Calculated properties

orthorhombic Cd3GeS3Te [Amm2] ((001) plane strained biaxially by -4.5%) was studied in HLE17, where its hole conductivity effective mass (directional harmonic mean) equals 0.689 m₀.
Within OFR2, trigonal Cd3Se2Te [P3m1] is found to have an average electron effective mass of 0.06 m₀.
Within r2SCANh, trigonal In3Al3Sb4As2 [P3m1] is found to have a calculated lowest direct bandgap of 0.226 eV.
Within PET-OMat-S (machine-learned potential), monoclinic NbTe2 [C2/m] (-1% biaxial strain in the (100) plane) is found to have a strain energy per atom of 1.093 meV/atom and a ⟨σ∥⟩ (tension positive) of -0.669 GPa.
MgY2 [I4/mmm] was studied in optB86b-vdW, where its density of electronic states g(E) within roughly 0.2 eV on either side of the Fermi level equals 1.450 states/eV per atom and its ⟨vF⟩ equals 2.055 10⁵ m/s.
Within DFT (r2SCAN), orthorhombic intermetallic Ag2CuAl5 [Cmmm] ((010) plane strained biaxially by -0.75%) is found to have a length of lattice vector a of 5.521 Å, a b of 15.92 Å, a c-axis lattice parameter of 2.814 Å, a theoretical density of 5.561 g/cm³, a mean nearest-neighbour distance of 2.731 Å and a shortest bond length from Al to its first coordination sphere of 2.716 Å.
Within DFT (PBEsol), tetragonal intermetallic Mg3Co4Ga [P4/mmm] is found to have a bulk modulus B0 of 116 GPa.
cubic intermetallic LiNbIrAl [P-43m] was studied in DFT (r2SCAN), where its theoretical density equals 9.237 g/cm³, its mean nearest-neighbour distance equals 2.605 Å and its length of lattice vector a equals 6.122 Å.
monoclinic Ni3Ge4 (nickel germanide) [C2/m] was studied in DFT (r2SCAN), where its density of electronic states g(E) within roughly 0.2 eV on either side of the Fermi level equals 0.385 states/eV per atom.
ZnMn2TiO6 [R3] was studied in PET-OMat-S (machine-learned potential), where its bulk modulus B0 equals 139 GPa.
Within DFT (r2SCAN), trigonal LaBiGeN2O2 [P3m1] is found to have an E_f of -1.1 eV/atom.
Within RPA@r2SCAN, YPd2Bi [P4/mmm] (P4/mmm order with 67% unlike pairs) is found to have a ΔE vs. Fm-3m order of 104.3 meV/atom.
Within DFT (PBEsol), hexagonal TiPt2CoGe2 (titanium platinum cobalt germanide) [P-6m2] (under 9 GPa) is found to have a net magnetic moment μ of 0.1 Bohr magnetons per atom.
cubic intermetallic Ca8Rh [Fm-3m] was studied in DFT (PBEsol) (remark: doubtful), where its density of electronic states g(E) within roughly 0.2 eV on either side of the Fermi level equals 0.779 states/eV per atom.
Within TM, AuAgPdSn [Ama2] is found to have a density of electronic states g(E) within roughly 0.2 eV on either side of the Fermi level of 0.388 states/eV per atom.
Within rev-vdW-DF2, YHI2 [P63/mmc] is found to have a mean atomic volume of 26 Å^3/atom.
trigonal intermetallic AuCu3Sn4 [P-3m1] (+1% uniaxial deformation along [11-20]) was studied in DFT (r2SCAN), where its calculated energy gap equals 0.0 eV.
Within DFT (LDA), orthorhombic intermetallic Co3Pd [Pmmn] is found to have a density of electronic states g(E) within roughly 0.2 eV on either side of the Fermi level of 0.799 states/eV per atom, a spin polarisation near the Fermi level of -60.45 % and a largest local magnetic moment (spin contribution) of 1.752 μ_B.
Within hybrid DFT (HSE06), BaSrTl4Se4 [P2/m] is found to have an average electron effective mass of 0.44 m₀.
Within DFT (r2SCAN), alpha-SrSiO3 (+1.2% uniaxial deformation along [010]) is found to have a mean atomic volume of 15 Å^3/atom. When unstrained SrSiO3 (C2/c) is measured, the volume is 14.92 Å³/atom (293 K, diffraction).
rhombohedral Sr2ZrPbO6 (strontium zirconium lead oxide) [R3] was studied in GW (G0W0@r2SCAN), where its calculated energy gap equals 3.8 eV.
anatase TiO2 (shear strain of +2.25% between the [001] and [110] directions) was studied in MACE-MPA-0 (machine-learned potential), where its strain energy per atom equals 0.992 meV/atom and its tangential stress equals 1.208 GPa.
Within DFT (LDA), tetragonal intermetallic Ti4NbGa3 [I4/mmm] is found to have a 589 nm reflectivity of 56.77 %, a refractive index at a wavelength of 589 nm of 3.861, an extinction coefficient κ (λ = 589 nm) of 3.478, a refractive index at a wavelength of 193 nm of 1.272 and an extinction coefficient κ (λ = 193 nm) of 2.413.
hexagonal intermetallic AgAl3 [P63/mmc] was studied in DFT (PBEsol), where its calculated energy gap equals 0.0 eV.